Simulation summary

When half-Heusler titanium cobalt antimonide (F-43m, No. 216) (at a pressure of 2 GPa) is calculated with AM05, the average volume per atom is 16.2 Å3/atom.
We ran WC on rhombohedral InBP2 (R-3m, No. 166) and found that its calculated VBM–CBM gap is 0.00 eV.
Measurements on Rb2PdBr6 (Fm-3m) find a = 10.38 Å. When vacancy-ordered double perovskite Rb2PdBr6 (Fm-3m) is calculated with DFT (PBEsol), the crystallographic density Dx is 4.577 g/cm³, the avg. NN distance rNN is 2.732 Å, the cell parameter a is 10.32 Å and the average nearest-neighbor distance at the 6-coordinate Pd site is 2.470 Å.
Experiment gives NaBr (Fm-3m) a highest zone-centre phonon of 135 cm⁻¹ (film, far-infrared transmission). When rock-salt NaBr (Fm-3m) is calculated with PET-OMAD-S (machine-learned potential) (remark: without LO-TO splitting), the highest phonon wavenumber at q = 0 (without LO–TO splitting) is 135 1/cm.
We ran DFT-LDA on CsCl-type ruthenium monosilicide (Pm-3m, No. 221) and found that its DOS within ~0.4 eV of EF is 0.149 states/eV per atom.
We ran HSE06 hybrid DFT on 2H delafossite copper indium oxide (at a pressure of 4 GPa) and found that its calculated VBM–CBM gap is 1.82 eV.
Measurements on FeS2 (Pa-3) find a bulk modulus of 141.2 GPa (X-ray diffraction in diamond-anvil cells). When iron pyrite (FeS2) is calculated with DFT (PBEsol), the K0 is 183 GPa.
Measurements on CdTe (F-43m) find a volume of 34.01 Å³/atom (diffraction). When wurtzite CdTe (P63mc) is calculated with MACE-MPA-0 (machine-learned potential), the average volume per atom is 36.9 Å3/atom.
We ran PBE0 on layered lithium cobaltate (R-3m, No. 166) (at a pressure of 15 GPa) and found that its calculated VBM–CBM gap is 5.10 eV.
Experimentally, Cr (Im-3m) has a bulk modulus of 160 GPa (298 K). We ran DFT (PBE) on bcc elemental chromium and found that its K0 is 259 GPa.
We ran DFT (PBEsol) on rhombohedral ordered In0.5Al0.5N (R3m, No. 160) (ε_biax = -3% in the (0001) plane) and found that its (0001) out-of-plane strain is 1.554 %.
Experiment gives unstrained AlN (P63mc) a volume of 10.43 Å³/atom (diffraction). We ran r2SCAN meta-GGA on wurtzite AlN (P63mc) (+3% biaxial strain in the (0001) plane) and found that its average volume per atom is 10.8 Å3/atom.
In the lab, Li3Sb (P63/mmc) shows a volume of 19.88 Å³/atom (diffraction). When hexagonal trilithium antimonide (P63/mmc, No. 194) is calculated with r2SCAN meta-GGA, the average volume per atom is 19.7 Å3/atom.
When tetragonal WGeSi (I4mm, No. 107) is calculated with revPBE, the average volume per atom is 14.7 Å3/atom.
In the lab, unstrained InP (F-43m) shows a volume of 25.27 Å³/atom (diffraction). We ran rev-vdW-DF2 on zinc-blende InP (F-43m) (+3% uniaxial strain along [001]) and found that its average volume per atom is 26.6 Å3/atom.
We ran DFT (PBEsol) on tetragonal MoRuN (P4/nmm, No. 129) and found that its average volume per atom is 11.2 Å3/atom.
We ran DFT (PBEsol) on Zr2CN (P-3m1) and found that its average volume per atom is 12.3 Å3/atom.
We ran DFT (PBEsol) on cubic Mo3Al (Pm-3m, No. 221) and found that its directionally averaged resistivity–mean free path product is 7.477 10⁻¹⁶ Ω m².
When tetragonal Ga2ScN3 (I-4m2, No. 119) (keeping the Ga2AlN3 lattice) is calculated with TASK, the calculated VBM–CBM gap is 3.60 eV.
We ran PET-MAD-S 1.6 (machine-learned potential) on tetragonal HfZrTi2N4 (I-4m2, No. 119) (remark: without LO-TO splitting) and found that its highest phonon wavenumber at q = 0 (without LO–TO splitting) is 546 1/cm.
We ran rSCAN on HfSiC2 (R3m) (-2% uniaxial strain along [0001]) (remark: doubtful) and found that its conduction-band effective mass is 0.54 m_0.
We ran GFN1-xTB (tight binding) on rock-salt TiC (Fm-3m) (+1.12% shear strain between [110] and [001]) and found that its E(ε) − E(0) is 0.535 meV atom⁻¹ and its σ_shear is 1.556 GPa.
Measurements on BeTe (F-43m) find a highest zone-centre phonon of 461 cm⁻¹ (film, Raman scattering). When cubic beryllium telluride (F-43m, No. 216) (at a pressure of 2 GPa) is calculated with DFT (PBEsol) (remark: without LO-TO splitting), the highest phonon wavenumber at q = 0 (without LO–TO splitting) is 492 1/cm.
When tetragonal Zr2Ir (I4/mcm, No. 140) is calculated with DFT (PBEsol), the ρλ product along [001] is 11.04 10⁻¹⁶ Ω m².